Computed values

We ran PBEsol on silver cobalt iodide (Ag2CoI4) [P-42m, No. 111] (120° magnetic spiral) and found that its highest spin moment of any atom is 2.287 μB and its relative energy vs. the run started with all spins parallel is -7.935 meV per Co atom.
When the Ba-Na-Mg compound Ba3NaMg4 [P4/mmm, No. 123] is calculated with PET-MAD-S 1.6 (machine-learned potential) (remark: without LO-TO splitting), the maximum zone-center phonon frequency (no LO-TO splitting) is 164 cm-1.
We ran TM on the V-Fe-Pt compound V2FePt5 [Cmmm, No. 65] (remark: doubtful) and found that its net spin moment is 0.18 μ_B/atom.
We ran r2SCAN on cobalt selenide (Co2Se3) [P21/m, No. 11] and found that its length of lattice vector a is 6.133 angstrom, its lattice constant b is 3.494 angstrom, its cell parameter along the c axis is 8.285 angstrom, its calculated density is 6.813 g/cm3, its average distance from each atom to its closest neighbor is 2.347 angstrom and its β (conventional cell) is 103.1 degrees.
When Pt2ZnGe2 [P-3m1] (at 8 GPa) is calculated with HSEsol, the volume is 15.6 A^3/atom.
When ilmenite-type TiNiO3 (at 12 gigapascals) is calculated with PBEsol, the net spin moment is 0.40 μ_B/atom. In experiments on TiNiO3 (R-3) at ambient pressure, the saturation moment per atom is 0.446 μB (in a saturating field, 1.5 K, pulsed-field magnetisation).
When ordered PbS0.4Se0.2Te0.4 [I4mm, No. 107] (at 6 gigapascals) is calculated with HSE06, the volume is 27.5 A^3/atom.
We ran rev-vdW-DF2 on zinc-blende CdSe [F-43m] and found that its compression modulus is 48 GPa. Experiment gives CdSe (P63mc) a bulk modulus of 55 GPa.
We ran r2SCAN on YCa3NP2 [Immm, No. 71] (uniaxial [001] strain of +0.75%) and found that its volume is 22.4 A^3/atom.
When ordered Rb0.5Na0.5BaP [P-4m2, No. 115] is calculated with PET-OMat-S (machine-learned potential), the shear modulus (VRH average) is 7.99 GPa, the Young's modulus (Voigt–Reuss–Hill average) is 21.74 GPa, the second-order elastic constant C11 is 37.20 GPa, the second-order elastic constant C12 is 26.68 GPa, the second-order elastic constant C13 is 14.34 GPa and the second-order elastic constant C33 is 48.31 GPa.
We ran PBEsol on the Nb-Ti-Co compound NbTiCo10 [P312, No. 149] (at 1.5 gigapascals) and found that its net spin moment is 0.80 μ_B/atom.
When Sn5S2SeTe2 [C2/m] is calculated with OFR2 (remark: doubtful: it includes the strain energy of another functional's geometry), the heat of formation is -0.34 eV per atom.